Zr<sub>3</sub>N (R-3c); r²SCAN; shear modulus 69 GPa; Young's modulus 178 GPa
ZrIn<sub>31</sub>Sb<sub>32</sub> (P-43m); r2SCAN+rVV10; shear modulus 20 GPa; Young's modulus 52 GPa
Ba<sub>3</sub>SrSb<sub>2</sub>O<sub>9</sub> (P-1); r²SCAN; shear modulus 32 GPa; Young's modulus 85 GPa
Ta4Ga2N (Pbam); r2SCAN+rVV10; shear modulus 116 GPa; Young's modulus 294 GPa
PuFeAl<sub>4</sub> (Pmma); r²SCAN; shear modulus 72 GPa; Young's modulus 171 GPa
Hf<sub>3</sub>Co (Cmcm); PBEsol; shear modulus 40 GPa; Young's modulus 108 GPa
Zr<sub>3</sub>BeP<sub>2</sub> (Pnma); r2SCAN+rVV10; shear modulus 102 GPa; Young's modulus 252 GPa
Mg<sub>2</sub>CdTe<sub>3</sub> (Cc); r²SCAN; shear modulus 14 GPa; Young's modulus 37 GPa
Lu<sub>3</sub>S<sub>4</sub> (I4/mmm); r²SCAN; shear modulus 57 GPa; Young's modulus 140 GPa
BaGaN (Cmcm); r2SCAN+rVV10; shear modulus 28 GPa; Young's modulus 73 GPa
ThTaN3 (Pm-3m); r²SCAN; shear modulus 151 GPa; Young's modulus 379 GPa
CrPd<sub>23</sub>Sb<sub>12</sub>Te<sub>12</sub> (R3); r²SCAN; shear modulus 28 GPa; Young's modulus 78 GPa
C40 VSi2 (P6422); PBEsol; shear modulus 156 GPa; Young's modulus 367 GPa [expt.: shear modulus 147.9 GPa (single crystal, Hill average of measured single-crystal elastic constants), Young's modulus 342.6 GPa (single crystal, Hill average of measured single-crystal elastic constants)]
Ca8Zn4Ge5Si3O28 (P1); r2SCAN+rVV10; shear modulus 44 GPa; Young's modulus 113 GPa
AgBi<sub>3</sub>Ge<sub>6</sub>O<sub>18</sub> (P1); r²SCAN; shear modulus 28 GPa; Young's modulus 68 GPa
Ba<sub>4</sub>Rh (Cmce); r²SCAN; shear modulus 6 GPa; Young's modulus 15 GPa